First-principles data

## CoPd (P3m1), +2.4% uniaxial strain along [0001]
PBE results
V/N: 14 Å^3/atom

## BaSrTi2O6 (Pm)
PBE results
remark: doubtful
hole effective mass mh* harmonically averaged over directions: 1.237 m0

## VTiC (R3m)
MACE-MPA-0 (machine-learned potential) results
bulk modulus K: 173 GPa

## iridium monosilicide (IrSi) (P2_13), +1% uniaxial strain along [001], other dimensions held
PBEsol results
ΔE vs. the undeformed cell: 1.530 meV atom⁻¹
σ (uniaxial, tension positive): 3.780 GPa

## TiSn3S3Se5 (P3m1)
PBE+D3(BJ) results
lattice parameter a: 3.706 Å
unit cell dimension c: 23.58 Å
crystallographic density Dx: 5.298 g/cm^3
avg. NN distance rNN: 2.617 Å
min. Sn–1NN distance: 2.598 Å
longest Sn–X distance (X = first-shell neighbor): 2.693 Å

## dibismuth triselenide (Bi2Se3), nanosheet
PBEsol results
electron affinity χ: 5.1 eV

## ReMo2SnS8 (P-6m2)
revPBE results
density of states N(E) averaged over approximately EF ± 0.4 eV: 0.258 states/eV per atom
electron spin polarization in an energy window around EF: 11.81 %
maximum site-projected spin moment: 0.345 μ_B

## hexagonal lanthanum sesquioxide
PBE results
theoretical energy gap: 3.9 eV
experiment: band gap 5.4 eV (single crystal, optical absorption edge)

## Al3Ga2P3As2 (R3m)
PBE results
V/N: 22 Å^3/atom

## α-titanium (P6_3/mmc), +1% biaxial strain in the (0001) plane
r2SCAN results
density of states N(E) averaged over approximately EF ± 0.2 eV: 0.909 states/eV per atom
average Fermi velocity: 3.172 10⁵ m/s
ΔE vs. the undeformed cell: 2.327 meV atom⁻¹
mean in-plane stress σ∥ (positive = tensile): 2.125 GPa

## Ge2Ga2Te5 (P-3m1)
rVV10 results
V/N: 29 Å^3/atom

## LiSb2 (Pa-3)
revTPSS results
density of states N(E) averaged over approximately EF ± 0.4 eV: 0.623 states/eV per atom

## Sb2Se2Te (R3m)
rev-vdW-DF2 results
V/N: 30 Å^3/atom
experiment: volume 28.79 Å³/atom (diffraction)

## Y4Sb2Te3 (P-43m)
SCAN results
remark: doubtful: the gap is so narrow that the bands may be crossed or inverted
theoretical energy gap: 0.1 eV

## cubic barium zirconium oxide, -2.4% uniaxial strain along [110]
r2SCAN results
theoretical minimum vertical band gap: 3.734 eV
experiment: unstrained BaZrO3 (cubic perovskite, Pm-3m): smallest direct gap 4.86 eV (UV-visible transmittance)

## LiNaS2 (P3m1), +0.5% biaxial strain in the (0001) plane
HSE06@PBE results
theoretical energy gap: 2.3 eV

## SnSSe, nanosheet
PBEsol results
remark: without LO-TO splitting
top zone-centre optical mode: 326 cm⁻¹

## In4Te2SeS (Pm)
PBE results
formation enthalpy: -0.4 eV atom⁻¹

## rhombohedral tetraaluminium tricarbide, +1.5% biaxial strain in the (0001) plane
CHGNet 0.3.0 (machine-learned potential) results
wavenumber of the lowest-lying optical phonon at the Brillouin zone centre (negative if imaginary): 129.6 cm⁻¹

## rutile (titanium(IV) oxide)
GW (G0W0@LDA) results
theoretical minimum vertical band gap: 3.202 eV
experiment: smallest direct gap 3.2 eV (rutile)

## Ga4PAs3 (Amm2)
PBEsol results
shear modulus (VRH average): 45.57 GPa
Hill-averaged Young's modulus: 113.2 GPa
ν (Hill average): 0.242
Vickers hardness HV from an empirical formula: 6.881 GPa
longitudinal wave velocity of the polycrystalline aggregate: 5.149 km s⁻¹

## Al3Ga2P4As (R3m)
revTPSS results
remark: doubtful: it includes the strain energy of another functional's geometry
formation enthalpy: -0.5 eV atom⁻¹

## ZnCdMgO3 (P1), P1 order with 69% unlike pairs
PBEsol results
V/N: 13 Å^3/atom

## Li5NCl2 (R-3m), +1.5% uniaxial strain along [1-100], other dimensions held
r2SCAN results
theoretical minimum vertical band gap: 2.614 eV

## Al2NAs (P-4m2)
LDA results
V/N: 15 Å^3/atom

## kesterite copper zinc tin sulphide, +1% biaxial strain in the (001) plane
PET-OMat-S (machine-learned potential) results
ΔE vs. the undeformed cell: 0.957 meV atom⁻¹
mean in-plane stress σ∥ (positive = tensile): 0.744 GPa

## CuSbF4 (Cmmm), at 8 GPa
PBEsol results
V/N: 13 Å^3/atom

## Ti5TaC4Si2 (P-3m1)
PBE results
remark: doubtful: it includes the strain energy of another functional's geometry
formation enthalpy: -0.9 eV atom⁻¹

## vanadium(V) oxide arsenate (VAsO5) (Pmn2_1), -0.75% biaxial strain in the (001) plane
PET-OMat-S+D3(BJ) (machine-learned potential) results
V/N: 13 Å^3/atom
experiment: unstrained VAsO5 (P21/c): volume 11.92 Å³/atom (298 K, diffraction)

## Ga2Sc2Mg (P4/mbm)
r2SCAN results
lattice parameter a: 7.194 Å
unit cell dimension c: 3.843 Å
crystallographic density Dx: 4.236 g/cm^3
avg. NN distance rNN: 2.701 Å
min. Ga–1NN distance: 2.518 Å
longest Ga–X distance (X = first-shell neighbor): 2.904 Å
experiment: a = 7.158, c = 3.917 Å (293 K, diffraction)

## Al2GaN3 (P3m1), P3m1 order with 17% unlike pairs
LDA results
formation enthalpy: -1.4 eV atom⁻¹

## Ge3Si3N8 (Pm), -2% biaxial strain in the (010) plane
PBEsol results
hole effective mass mh* harmonically averaged over directions: 1.118 m0
mean in-plane stress σ∥ (positive = tensile): -9.972 GPa